DFT results

formula; space group; case; method; calculated band gap [eV]; observed
Mg3MoN4; C2/m; (110) surface, 11.2 Å film; r2SCAN+D3(BJ); 1.99; -
VNb₄Ge₃; #140; -; PBEsol; 0.00; -
ZnKP; #194; (11-20) surface, thickness t = 6.1 Å; r2SCAN; 1.43; -
Y4CS3; I4/mmm; (100) surface, 5.4 Å film; r2SCAN; 0.00; -
La4SbSe2S; Imma; (110) surface, 15.2 Å film; HSE06; 0.00; -
CuPt₂SrSi₂; -; thin (10-10)-oriented layer, roughly 11 angstroms thick, using the ordered phase's crystallographic axes, outermost platinum atoms replaced by palladium; HSE12; 0.00; -
YTaIr2Sb2; Pmn21; (110) surface, 12.0 Å film; HSE06; 0.50; -
cobalt digermanide; #140; (101) surface, thickness t = 3.8 Å; HSEsol; 0.00; bulk CoGe2 (phase not stated): band gap = 0 eV (metallic, no gap)
Cr₂Zr₂HfN₅; #12; (001) surface, thickness t = 9.8 Å; HSE06; 0.00; -
LuLi₂KSb₂; #164; (11-20) surface, thickness t = 4.6 Å; rMS-RPBEl; 1.28; -
CrTl₂NaCl₆; #164; (11-20) surface, thickness t = 13.8 Å; HISS; 4.46; -
AlPtHf; #189; -; HISS+SOC; 0.00; -
PdLaSi; #109; -; HSE06; 0.00; -
AlLaSe₂; #26; -; r2SCAN0; 1.54; -
Al₃PdY₃Si₂; #189; (10-10) surface, thickness t = 17.8 Å; HSEsol; 0.00; -
Pb₂Rh₂TiHfLi₂; #115; -; ωB97X; 5.32; -
Zr₄HfCN₄; #44; -; PBEsol; 0.00; -
Ca3Mg2NbO6; C2; -; WC; 0.00; -
ZrLa₂CaO₆; #148; (11-20) surface, thickness t = 11.9 Å; HSE06; 4.76; -
VHf₂C₃; #139; (110) surface, thickness t = 4.5 Å; r2SCAN+SOC; 0.00; -
Ba₅Sb₄; #64; (001) surface, thickness t = 18.0 Å; r2SCAN+SOC; 0.77; -
TiSc₄As₅; -; thin (100)-oriented layer, approx. thickness: 8 Å, orientation: {310} (parent cubic basis), substitution: Hf for outermost Sc; HSE12s; 0.00; -
IrY₂Si₂; #127; (100) surface, thickness t = 12.9 Å; HISS+SOC; 0.00; -
potassium trifluorostannate(II); #148; (10-11) surface, thickness t = 16.0 Å; HISS; 5.05; -
ZrAuInTe₃; #63; -; SG4; 0.00; -
Ca2MoN3; P-1; -; r2SCAN; 1.17; -
zircon-type yttrium orthoarsenate; #141; -; PBE0; 6.55; -
AgAu₂PdCa₄; #166; -; r2SCAN; 0.00; -
MnGaSn; I4/mmm; -; LDA; 0.00; -
In₂Mg₂Ca₂Ba; #166; (11-20) surface, thickness t = 10.2 Å; PBEsol; 0.00; -
ZrMgLi₂SeS₃; #6; -; QSGW; 1.98; -
SrTiO3; R-3; -; PBEsol+U; 4.14; SrTiO3 (Pm-3m): band gap = 3.24 eV (powder, diffuse reflectance)